{"compound": "C10H7Br5O", "space_group": "P-1", "method": "r²SCAN+rVV10", "calculated Eg (direct) [eV]": 3.51}
{"compound": "pseudowollastonite (CaSiO3)", "space_group": "C2/c", "method": "HSE", "calculated Eg (direct) [eV]": 6.54, "calculated SOC-corrected band gap [eV]": 6.54}
{"compound": "BiAuS2", "space_group": "P1", "method": "HSE", "calculated Eg (direct) [eV]": 1.92, "calculated SOC-corrected band gap [eV]": 0.93, "calculated min. direct gap (incl. SOC) [eV]": 1.33}
{"compound": "TlAl2Br8", "space_group": "C2/m", "method": "HSE", "calculated Eg (direct) [eV]": 1.32}
{"compound": "Na6OTe2", "space_group": "P-3m1", "method": "HSE", "calculated Eg (direct) [eV]": 2.41, "calculated SOC-corrected band gap [eV]": 2.18, "calculated min. direct gap (incl. SOC) [eV]": 2.22}
{"compound": "Cs3ICl6", "space_group": "Pbam", "method": "r²SCAN+rVV10", "calculated Eg (direct) [eV]": 2.39, "calculated SOC-corrected band gap [eV]": 2.25}
{"compound": "SrCa5Te6", "space_group": "C2/m", "method": "HSE", "calculated Eg (direct) [eV]": 3.04, "calculated SOC-corrected band gap [eV]": 2.00, "calculated min. direct gap (incl. SOC) [eV]": 2.81}
{"compound": "Tl2CeS2Br2", "space_group": "I4/mmm", "method": "HSE", "calculated Eg (direct) [eV]": 1.64, "calculated SOC-corrected band gap [eV]": 1.47, "calculated min. direct gap (incl. SOC) [eV]": 1.47}
{"compound": "strontium bromide iodide (SrIBr)", "space_group": "C2/m", "measured": "SrIBr (Pnma): optical gap = 5.7 eV (78 K)", "method": "HSE", "calculated Eg (direct) [eV]": 5.08, "calculated SOC-corrected band gap [eV]": 4.85, "calculated min. direct gap (incl. SOC) [eV]": 4.85}
{"compound": "La2SF4", "space_group": "P42/mnm", "method": "r²SCAN", "calculated Eg (direct) [eV]": 4.16}
{"compound": "alpha-KDyW2O8", "method": "HSE", "remark": "4f levels left out", "calculated Eg (direct) [eV]": 5.19, "calculated SOC-corrected band gap [eV]": 5.13, "calculated min. direct gap (incl. SOC) [eV]": 5.14}
{"compound": "Cs3PuF7", "space_group": "Cm", "method": "HSE", "calculated Eg (direct) [eV]": 4.10}
{"compound": "Rb2Al2As2O7", "space_group": "P-3m1", "method": "HSE", "calculated Eg (direct) [eV]": 5.70, "calculated SOC-corrected band gap [eV]": 5.66}
{"compound": "BaScAsH2", "space_group": "Cmcm", "method": "HSE", "calculated Eg (direct) [eV]": 0.47, "calculated SOC-corrected band gap [eV]": 0.44, "calculated min. direct gap (incl. SOC) [eV]": 0.44}
{"compound": "RbMo2O2F9", "space_group": "P2/c", "method": "r²SCAN+rVV10", "calculated Eg (direct) [eV]": 4.09}
{"compound": "Ba4PCl5", "space_group": "Immm", "method": "HSE", "calculated Eg (direct) [eV]": 2.38, "calculated SOC-corrected band gap [eV]": 2.33}
{"compound": "LiVRhGa", "space_group": "F-43m", "method": "HSE", "calculated Eg (direct) [eV]": 1.04, "calculated SOC-corrected band gap [eV]": 1.01}
{"compound": "SrZn(CN2)2", "space_group": "Cmcm", "method": "HSE", "calculated Eg (direct) [eV]": 4.42, "calculated SOC-corrected band gap [eV]": 4.35}
{"compound": "Er3CrS6", "space_group": "Pnnm", "method": "HSE", "remark": "4f levels left out", "calculated Eg (direct) [eV]": 1.28}
{"compound": "KTlNbCl6", "space_group": "P-31c", "method": "HSE", "calculated Eg (direct) [eV]": 1.57}
{"compound": "TlNpCl6", "space_group": "P-31c", "method": "r²SCAN+U", "calculated Eg (direct) [eV]": 1.16, "calculated SOC-corrected band gap [eV]": 0.72}
{"compound": "SrAg2F4", "space_group": "Cmmm", "method": "HSE", "calculated Eg (direct) [eV]": 2.93, "calculated SOC-corrected band gap [eV]": 2.84, "calculated min. direct gap (incl. SOC) [eV]": 2.85}
{"compound": "Sr2LaV3O9", "space_group": "C2/m", "method": "HSE", "calculated Eg (direct) [eV]": 1.43}
{"compound": "RbFeBP2O8(OH)", "space_group": "P21/c", "method": "HSE", "calculated Eg (direct) [eV]": 4.19}